First-principles data

AM05 run on BaPbSn2O6 in #123, -2% [110] uniaxial strain finished: calculated smallest direct gap = 1.295 eV
PBE run on cotunnite HfO2 in Pnma, +1% biaxial strain in the (010) plane finished: calculated smallest direct gap = 3.248 eV; vs observed: unstrained HfO2 (phase not stated): smallest direct gap 5.9 eV
PBE0@PBE run on CdZnNb2S7 in C2, +1.5% biaxial strain in the (001) plane finished: calculated smallest direct gap = 2.312 eV
PBE run on ordered Ge0.375Si0.625 in #38, +1% equibiaxial strain in (100) finished: calculated smallest direct gap = 0.547 eV
LDA run on WTe2, 2D slab, both in-plane lattice constants changed by +3% finished: calculated smallest direct gap = 0.895 eV
AM05 run on Sr3Hf2SnO9 in #123 finished: calculated smallest direct gap = 3.208 eV
PBE+D3(BJ) run on SrAl2B2S7 in #155 finished: calculated smallest direct gap = 2.434 eV
PBEsol run on NaYF4 in #166, +1.5% [0001] uniaxial strain finished: calculated smallest direct gap = 6.648 eV
HSE06@PBE run on ordered Mg0.375Zn0.625S in #6, +2% equibiaxial strain in (100) finished: calculated smallest direct gap = 3.328 eV
PBE0 run on cubic SrTiO3 in Pm-3m, at 4 GPa finished: calculated smallest direct gap = 4.398 eV; vs observed: SrTiO3 (cubic perovskite, Pm-3m) at ambient pressure: smallest direct gap 3.75 eV (Γ-Γ)
r²SCAN run on KI in #194, at 2 GPa finished: calculated smallest direct gap = 4.669 eV; vs observed: KI (B1 (NaCl-type), Fm-3m) at ambient pressure: band gap 6.2 eV
GW (G₀W₀@PBE) run on elpasolite Cs2NaInCl6 finished: calculated smallest direct gap = 5.743 eV; vs observed: optical gap 4.9 eV (powder, UV-vis absorption)
HSE06@PBE run on ordered Mg0.75Cd0.125Zn0.125Se in #12 finished: calculated smallest direct gap = 1.414 eV
HSE06@PBE run on GaAlO3 in #148, -1.5% equibiaxial strain in (0001) finished: calculated smallest direct gap = 5.833 eV; vs observed: GaAlO3 (alloy, R-3c): band gap 6.45 eV (film, XPS energy-loss onset)
RPBE run on Lu2ZrN2S2 in #187 finished: calculated smallest direct gap = 1.330 eV
GW (G₀W₀@PBE) run on SiSe2 in Ibam, +1.5% biaxial strain in the (100) plane finished: calculated smallest direct gap = 3.254 eV